{"compound": "hcp Cd", "system": "pressurized to 3 GPa", "method": "GGA-PBEsol", "remark": "without LO-TO splitting", "top zone-centre optical mode [1/cm]": 132}
{"compound": "hexagonal SrMgSi", "space_group": "P-6m2, hexagonal", "method": "GGA-PBEsol", "remark": "without LO-TO splitting", "top zone-centre optical mode [1/cm]": 338}
{"compound": "rock-salt TaC", "space_group": "Fm-3m", "system": "-1.6% biaxial strain in the (001) plane", "method": "GGA-PBEsol", "remark": "without LO-TO splitting", "top zone-centre optical mode [1/cm]": 619}
{"compound": "Al2NP", "space_group": "R3m", "method": "vdW-DF-C09", "remark": "without LO-TO splitting", "top zone-centre optical mode [1/cm]": 633}
{"compound": "spinel ZnIn2O4", "space_group": "Fd-3m", "method": "GGA-PBEsol", "remark": "without LO-TO splitting", "top zone-centre optical mode [1/cm]": 575}
{"compound": "cubic MgCuBi", "space_group": "F-43m, cubic", "system": "lattice fixed to that of MgCuSn", "method": "PET-OMAD-S (machine-learned potential)", "remark": "without LO-TO splitting", "top zone-centre optical mode [1/cm]": 231}
{"compound": "AlB2-type ScB2", "space_group": "P6/mmm", "system": "-1.6% biaxial strain in the (10-10) plane", "method": "CHGNet 0.3.0 (machine-learned potential)", "remark": "without LO-TO splitting", "top zone-centre optical mode [1/cm]": 603}
{"compound": "Co2ZrSi2", "space_group": "I4/mmm", "system": "at 15 GPa", "method": "PET-OMAD-S (machine-learned potential)", "remark": "without LO-TO splitting", "top zone-centre optical mode [1/cm]": 578}
{"compound": "δ-WN", "space_group": "P-6m2, hexagonal", "method": "PET-OMAD-S (machine-learned potential)", "remark": "without LO-TO splitting", "top zone-centre optical mode [1/cm]": 470}
{"compound": "rock-salt HfC", "method": "GGA-PBE", "remark": "without LO-TO splitting", "top zone-centre optical mode [1/cm]": 424}
{"compound": "chalcopyrite CuGaTe2", "method": "PET-OMAD-S (machine-learned potential)", "remark": "without LO-TO splitting", "top zone-centre optical mode [1/cm]": 202}
{"compound": "cubic AgCuAl", "space_group": "F-43m, cubic", "method": "PET-OMat-S (machine-learned potential)", "remark": "without LO-TO splitting", "top zone-centre optical mode [1/cm]": 225}
{"compound": "rhombohedral RbO3Cl", "space_group": "R3m, rhombohedral", "method": "GGA-PBEsol", "remark": "without LO-TO splitting", "top zone-centre optical mode [1/cm]": 899}
{"compound": "cubic BAs", "expt.": "highest zone-centre phonon = 698 cm⁻¹ (zinc blende, single crystal, 294 K, Raman spectroscopy)", "method": "GGA-PBEsol", "remark": "without LO-TO splitting", "top zone-centre optical mode [1/cm]": 691}
{"compound": "B2 RuHf", "space_group": "Pm-3m", "method": "SCAN", "remark": "without LO-TO splitting", "top zone-centre optical mode [1/cm]": 165}
{"compound": "antifluorite Na2O", "method": "GGA-PBEsol", "remark": "without LO-TO splitting", "top zone-centre optical mode [1/cm]": 281}
{"compound": "rhombohedral CaSiO3", "space_group": "R-3c, rhombohedral", "method": "GGA-PBEsol", "remark": "without LO-TO splitting", "top zone-centre optical mode [1/cm]": 1072}
{"compound": "hcp Mg", "space_group": "P6_3/mmc, hexagonal", "system": "pressurized to 0.5 GPa", "expt.": "Mg (hcp, P63/mmc) at ambient pressure: highest zone-centre phonon = 7.23 THz (290 K, Γ3+ mode, from force-constant fit to measured phonon data)", "method": "MEAM (force field)", "remark": "without LO-TO splitting", "top zone-centre optical mode [1/cm]": 254}
{"compound": "B2 RuAl", "space_group": "Pm-3m, cubic", "method": "vdW-DF-cx", "remark": "without LO-TO splitting", "top zone-centre optical mode [1/cm]": 321}
{"compound": "tetragonal PtHg2", "space_group": "P4/mmm, tetragonal", "method": "PET-OMAD-S (machine-learned potential)", "remark": "without LO-TO splitting", "top zone-centre optical mode [1/cm]": 165}
{"compound": "CuSe2", "space_group": "Pnnm", "method": "GGA-PBEsol", "remark": "without LO-TO splitting", "top zone-centre optical mode [1/cm]": 262}
{"compound": "β-SrSi2", "space_group": "I4_1/amd, tetragonal", "method": "GGA-PBEsol", "remark": "without LO-TO splitting", "top zone-centre optical mode [1/cm]": 436}
{"compound": "BeMoO4", "space_group": "I-4", "method": "GGA-PBEsol", "remark": "without LO-TO splitting", "top zone-centre optical mode [1/cm]": 1047}
{"compound": "hexagonal ZrS", "space_group": "P-6m2, hexagonal", "system": "lattice fixed to that of TiS", "method": "optB88-vdW", "remark": "without LO-TO splitting", "top zone-centre optical mode [1/cm]": 439}